First-principles data

compound; symmetry; functional; remark; energy of formation [eV/atom]; observed
Hf2Pd3Ag; P4mm; HSE06 hybrid DFT; -; -0.8; -
TlSnGaF6; P3, trigonal; DFT (PBEsol); -; -2.3; -
CrW2; C2/m, monoclinic; DFT (PBEsol); -; 0.1; -
ordered HgS0.5Se0.5; I-42d, tetragonal; SCAN+rVV10; -; -0.2; -
SrAlLaIn; P4mm; SCAN+rVV10; -; -0.4; -
ordered InP0.5Sb0.5; R3m, rhombohedral; DFT (PBEsol); -; -0.1; -
ordered Zr0.5Ti0.5Si2; Amm2, orthorhombic; LAK; -; -0.5; -
VPt2; I4/mmm; DFT (PBEsol); -; -0.4; VPt2 (Immm): formation enthalpy = -0.3856 eV/atom (direct synthesis calorimetry at 1473 K)
Mg2ScPd3; P4/mmm; RPA@r²SCAN; -; -0.8; -
Be2Zn; Fd-3m; DFT (PBEsol); -; 0.0; -
HfTi2SiC4; P3m1, trigonal; r2SCAN meta-GGA; -; -0.3; -
CuHf2P3; P-4m2, tetragonal; WC; doubtful: it includes the strain energy of another functional's geometry; -0.8; -
Mg5Se2Te3; I-4m2; DFT-LDA; doubtful: it includes the strain energy of another functional's geometry; -1.0; -
Zr3Ru2NbN6; P3m1, trigonal; HSE06 hybrid DFT; doubtful: it includes the strain energy of another functional's geometry; -1.0; -
AuGeAs; R3m, rhombohedral; PBEsol+D3; -; 0.1; -
ZnTa2O6; C2/m, monoclinic; DFT (PBEsol); -; -2.5; -